Calculated properties

At the HSE06 level, orthorhombic zirconium orthogermanate (space group Cmmm) (4 GPa) shows an atomic volume of 11 A^3/atom. In the lab, ZrGeO4 (I41/a) at ambient pressure shows a volume of 10.41 Å³/atom (diffraction).

At the PBEsol level, cubic SnP2 (space group Pa-3) shows an atomic volume of 21 A^3/atom.

According to r²SCAN, orthorhombic Ga2AlAs3 (space group C2221) has an atomic volume of 23 A^3/atom.

At the r²SCAN level, C-type lutetium disilicate shows an atomic volume of 13 A^3/atom. When it is measured, the volume is 12.51 Å³/atom (293 K, diffraction).

At the r²SCAN0 level, RbKNaP (space group P63mc) shows an atomic volume of 32 A^3/atom.

According to PBEsol, orthorhombic MoPt2 (space group Immm) ((100) plane strained biaxially by -0.8%) has an atomic volume of 15 A^3/atom. Experiment gives unstrained MoPt2 (Immm) a volume of 15.06 Å³/atom (diffraction).

At the LDA level, tetrarooseveltite (bismuth orthoarsenate) ((110) plane strained biaxially by -1%) shows an atomic volume of 12 A^3/atom. As measured, unstrained BiAsO4 (I41/a) has a volume of 12.58 Å³/atom (diffraction).

At the HISS level, cubic Ti3Ni (space group Pm-3n) shows an atomic volume of 15 A^3/atom.

According to PBEsol, alpha-anhydrous magnesium sulfate (5 GPa) has an atomic volume of 10 A^3/atom. Experiment gives MgSO4 (Cmcm) at ambient pressure a volume of 10.96 Å³/atom (4 K, diffraction).

According to revPBE0+SOC, trigonal BaCaAg2As2 (space group P-3m1) ((11-20) plane strained biaxially by +1%) has an atomic volume of 26 A^3/atom.

According to rigid-ion Morse (force field), orthorhombic Sn3SiO8 (space group Immm) has an atomic volume of 11 A^3/atom.

According to PBEsol, hexagonal gallium iron oxide (space group P63/mmc) (remark: not the ground state) has an atomic volume of 10 A^3/atom.

At the HSE06 level, orthorhombic Cr3WSi8 (space group C222) shows an atomic volume of 12 A^3/atom.

At the PET-OMAD-S+D3(BJ) (machine-learned potential) level, trigonal zinc monosulfide (space group P3m1) ((10-10) plane strained biaxially by -0.5%) shows an atomic volume of 19 A^3/atom. Experimentally, unstrained ZnS (16-layer polytype, P63mc) has a volume of 19.78 Å³/atom (diffraction).

According to LDA, ZrTe4 (space group P4/mcc) has an atomic volume of 29 A^3/atom.

According to r²SCAN, cubic NaAu3SnTe4 (space group P-43m) has an atomic volume of 32 A^3/atom.

At the MACE-MPA-0 (machine-learned potential) level, triclinic In4AlGaP4Sb2 (space group P1) shows an atomic volume of 27 A^3/atom.

According to TM, tetragonal ZrAl2Si (space group I4/mmm) has an atomic volume of 16 A^3/atom.

At the HSE06 level, Ga5PSb4 (space group R3m) shows an atomic volume of 27 A^3/atom.

According to HSE06, monoclinic Rb2HOBr (space group P21/m) has an atomic volume of 27 A^3/atom.

According to HSE12s, orthorhombic Pb2SnSe2Te (space group Immm) has an atomic volume of 30 A^3/atom.

At the rev-vdW-DF2 level, PbNb2GaSb2 (space group P-4m2) shows an atomic volume of 22 A^3/atom.

At the r²SCAN+rVV10 level, tetragonal Mn2GaBi3 (space group P-4m2) shows an atomic volume of 23 A^3/atom.

According to PBEsol, tetragonal Mg2Ti2Zr (space group I4/mmm) has an atomic volume of 20 A^3/atom.

At the PET-OMAD-S (machine-learned potential) level, orthorhombic HfSnO4 (space group Cmmm) shows an atomic volume of 12 A^3/atom.

According to mBEEF, tetragonal YBiV2O8 (space group I-4m2) has an atomic volume of 14 A^3/atom.

At the PET-MAD-S 1.6 (machine-learned potential) level, orthorhombic YPb2 (space group Cmcm) shows an atomic volume of 29 A^3/atom. In experiments on it, the volume is 27.77 Å³/atom (diffraction).

According to LDA, monoclinic NiPt2Au9 (space group C2/m) has an atomic volume of 16 A^3/atom.

According to r²SCAN, tetragonal CuGaGe (space group P4/nmm) has an atomic volume of 16 A^3/atom.

According to r²SCAN+SOC, Ta5NbC4 (space group P4/m) (at 1.5 GPa) has an atomic volume of 12 A^3/atom.

At the N12 level, orthorhombic Zn2Hg2SeTe3 (space group Pmm2) shows an atomic volume of 30 A^3/atom.

According to PET-OMat-S (machine-learned potential), tetragonal ReFe2Ni (space group P4/mmm) (2.5 GPa) (remark: doubtful: it relaxed to a cell whose proportions differ from the given one's by over 8%) has an atomic volume of 11 A^3/atom.